- Mo<sub>2</sub>SrBaO<sub>6</sub> (space group P4/mmm), -1.2% biaxial strain parallel to (001): GGA-PBE volume 13.1 Å³/atom
- bct tin (space group I4/mmm), input structure in space group I4/mmm: DFT-LDA volume 25.7 Å³/atom [lab value: volume = 29.51 Å³/atom (diffraction)]
- ZnSnN<sub>2</sub> (zinc tin nitride) (space group R3m): PBE+D3(BJ) volume 13.7 Å³/atom
- Ti<sub>3</sub>Nb<sub>2</sub>N<sub>5</sub> (space group I4/mmm): r²SCAN volume 10.1 Å³/atom
- DyFePd$_4$ (space group P$\bar{6}$m2): GGA-PBEsol volume 17.0 Å³/atom
- Mo<sub>4</sub>S<sub>5</sub>Se<sub>3</sub> (space group P3m1): PBE+D3(BJ) volume 18.1 Å³/atom
- AlTi<sub>3</sub>C (space group Pm-3m): DFT-LDA volume 13.9 Å³/atom
- PbSnP2 (space group R3m): PBE+D3(BJ) volume 30.5 Å³/atom
- ScGa<sub>2</sub>N<sub>3</sub> (space group P3m1): GGA-PBEsol volume 12.3 Å³/atom
- Zn<sub>2</sub>MgO<sub>3</sub> (space group Cmc2<sub>1</sub>), +1.5% biaxial strain parallel to (001): rigid-ion Morse (force field) volume 11.8 Å³/atom
- Cs3As (space group Fm-3m): PET-OMat-S (machine-learned potential) volume 45.7 Å³/atom [lab value: Cs3As (P63cm): volume = 46.77 Å³/atom (293 K, diffraction)]
- AlFeY<sub>2</sub>O<sub>6</sub> (space group Fm-3m), under 20 GPa pressure: SevenNet-l3i5 (machine-learned potential) volume 9.9 Å³/atom